We ran r²SCAN+U on Fe1 O4 V1 Zn1 [#74] and found that its calculated density is 5.25 g/cm3 and its formation energy ΔEcp relative to the most competing phases is -4 meV per atom.

We ran r²SCAN on Cl2 O11 W4 [#156] and found that its magnetization M is 0.00 μB/atom.

When aluminum hydroxide (Al(OH)3) [#161] is calculated with r²SCAN, the volume is 6.8 Å^3/atom. Experiment gives Al(OH)3 (P21/c) a volume of 7.39 Å³/atom (diffraction).

When Bi3 Li7 Yb1 [#107] is calculated with r²SCAN+rVV10, the B0 is 31 GPa.

When Cs3 F3 S10 W5 [#5] is calculated with r²SCAN+rVV10, the magnetization M is 0.00 μB/atom.

When ThCoAsH2 [P-6m2] is calculated with r²SCAN+rVV10, the calculated density is 9.82 g/cm3, the cohesive energy per atom is 4.50 eV per atom and the N(EF) is 0.156 per eV per atom.

When copper tantalum selenide (Cu3TaSe4) [#215] is calculated with vdW-DF-cx, the heat of formation is -0.45 eV per atom.

When B1 U1 [#63] is calculated with r²SCAN, the shear modulus is 165 GPa and the E-modulus is 387 GPa.

When MgZnBe4N4 [R3m] is calculated with HSEsol, the calculated band gap Eg is 3.28 eV.

When Hf1 Pb1 S4 Tl2 [#15] is calculated with r²SCAN+rVV10, the heat of formation is -1.06 eV per atom.

When Mn2PdSn [F-43m] is calculated with PBE, the calculated density is 8.63 g/cm3, the formation energy ΔEcp relative to the most competing phases is 181 meV per atom, the cohesive energy per atom is 3.76 eV per atom and the N(EF) is 0.74 per eV per atom.

When Fe3 Mo1 O8 Zn2 [#166] (transition: Curie) is calculated with r²SCAN+U fit to orders, the TC^MFA (total-energy mapping) is 351 K, the Curie–Weiss temperature ΘCW from exchange parameters fitted to magnetic orderings is -253 K, the spin-wave bandwidth (total-energy mapping method) is 95 meV and the spin-wave stiffness constant from a fit to the energies of magnetic configurations is 20 meV Å².